DFT results

With PET-OMat-S (machine-learned potential), we obtain for MAX-phase Mn2GaC (remark: without LO-TO splitting) a highest Γ-point phonon frequency of 621 cm-1.

With DFT-PBEsol, we obtain for SrBi2O6 (P-31m) (at 9 GPa) (remark: without LO-TO splitting) a highest Γ-point phonon frequency of 609 cm-1.

With DFT-r2SCAN, we obtain for beta-copper tetraiodomercurate (I-42m) (remark: without LO-TO splitting) a highest Γ-point phonon frequency of 136 cm-1.

Calculations on Al1 Bi1 In4 P4 (Imm2) with DFT-r2SCAN (remark: without LO-TO splitting) yield a highest Γ-point phonon frequency of 388 cm-1.

Calculations on antiperovskite Sr3PbO (+2% (110) biaxial strain) with PBEsol+D3(BJ) (remark: without LO-TO splitting) yield a highest Γ-point phonon frequency of 259 cm-1.

Calculations on mercury monoxide (R3m) with DFT-r2SCAN (remark: without LO-TO splitting) yield a highest Γ-point phonon frequency of 290 cm-1.

Calculations on SrInClBr2 (P21/m) (+1.2% biaxial strain in the (001) plane) with DFT-PBEsol (remark: without LO-TO splitting) yield a highest Γ-point phonon frequency of 181 cm-1.

Calculations on BeCuGaS3 (Cm) with DFT-HSE06 (remark: without LO-TO splitting) yield a highest Γ-point phonon frequency of 587 cm-1.

With DFT-PBEsol, we obtain for Ag1 Pt2 Zn1 (Pmm2) (remark: without LO-TO splitting) a highest Γ-point phonon frequency of 192 cm-1.

With DFT-r2SCAN, we obtain for Ag1 Ga2 La1 Zn1 (I-4m2) (remark: without LO-TO splitting) a highest Γ-point phonon frequency of 216 cm-1.

Calculations on Ag2 Au1 (I4/mmm) with DFT-HSE06 (remark: without LO-TO splitting) yield a highest Γ-point phonon frequency of 143 cm-1.

With PET-OMAD-S (machine-learned potential), we obtain for tantalum digermanide (Fddd) (remark: without LO-TO splitting) a highest Γ-point phonon frequency of 270 cm-1.

With DFT-r2SCAN, we obtain for Hg1 S1 Te3 Zn3 (P3m1) (remark: without LO-TO splitting) a highest Γ-point phonon frequency of 304 cm-1.

Calculations on Al4Pt2GaGe (P-6m2) with DFT-PBEsol (remark: without LO-TO splitting) yield a highest Γ-point phonon frequency of 436 cm-1.

With rVV10, we obtain for ruthenium diselenide (C2/m) (remark: without LO-TO splitting) a highest Γ-point phonon frequency of 298 cm-1.

With DFT-PBEsol, we obtain for B2 Fe1 V1 (Amm2) (pressurized to 10 GPa) (remark: without LO-TO splitting) a highest Γ-point phonon frequency of 855 cm-1.

Calculations on Hf1 S1 Se1 (P3m1) (-1% (0001) biaxial strain) with r2SCAN+D3(BJ) (remark: without LO-TO splitting) yield a highest Γ-point phonon frequency of 328 cm-1.

Calculations on vanadium(III) nitride (I41md) with optPBE-vdW (remark: without LO-TO splitting) yield a highest Γ-point phonon frequency of 662 cm-1.

With PET-OMat-S (machine-learned potential), we obtain for La1 Mg6 Ti1 (P4/mmm) (remark: not the ground state; without LO-TO splitting) a highest Γ-point phonon frequency of 271 cm-1.

With DFT-PBEsol, we obtain for stannite CZGeS (remark: without LO-TO splitting) a highest Γ-point phonon frequency of 368 cm-1.

Calculations on Cd1 Mg4 S1 Se4 (Imm2) with PET-OMAD-S (machine-learned potential) (remark: without LO-TO splitting) yield a highest Γ-point phonon frequency of 342 cm-1.

With DFT-HSE06, we obtain for Ta4Cr (R-3m) (remark: without LO-TO splitting) a highest Γ-point phonon frequency of 258 cm-1.

Calculations on Sn2Si3C3 (Pm) (+0.5% biaxial strain in the (100) plane) with DFT-PBEsol (remark: without LO-TO splitting) yield a highest Γ-point phonon frequency of 1021 cm-1.

With DFT-r2SCAN, we obtain for Cl2 H1 K3 (P-3m1) (constrained to the Rb3HCl2 lattice) (remark: without LO-TO splitting) a highest Γ-point phonon frequency of 528 cm-1.

Calculations on I6 Ir1 Li1 Rb2 (P-3m1) (pressurized to 4 GPa) with DFT-PBEsol (remark: without LO-TO splitting) yield a highest Γ-point phonon frequency of 309 cm-1.

Experiment gives CdTe (F-43m) a highest zone-centre phonon of 141 cm⁻¹ (Raman scattering). Calculations on wurtzite CdTe (P63mc) with SevenNet-l3i5 (machine-learned potential) (remark: without LO-TO splitting) yield a highest Γ-point phonon frequency of 133 cm-1.

With DFT-r2SCAN, we obtain for cobalt cyanamide (P63/mmc) (-3% (0001) biaxial strain, out-of-plane dimension fixed) (remark: without LO-TO splitting) a highest Γ-point phonon frequency of 2026 cm-1.

With DFT-PBEsol, we obtain for Cu1 F1 Se1 Sr1 (P4/nmm) (-2% strain applied along the [110] axis) (remark: without LO-TO splitting) a highest Γ-point phonon frequency of 315 cm-1.

With DFT-r2SCAN, we obtain for Cu1 La1 Y1 Zn1 (F-43m) (constrained to the LaYAgZn lattice) (remark: without LO-TO splitting) a highest Γ-point phonon frequency of 122 cm-1.

Calculations on Ba1 Ga3 Rh2 (P6/mmm) with DFT-PBEsol (remark: without LO-TO splitting) yield a highest Γ-point phonon frequency of 219 cm-1.

With DFT-PBEsol, we obtain for Lu3AsS2 (P-3m1) (remark: without LO-TO splitting) a highest Γ-point phonon frequency of 296 cm-1.

Calculations on Mg3Zn2Cu (Cmmm) (on the lattice of Mg3Au2Cu) with DFT-r2SCAN (remark: without LO-TO splitting) yield a highest Γ-point phonon frequency of 271 cm-1.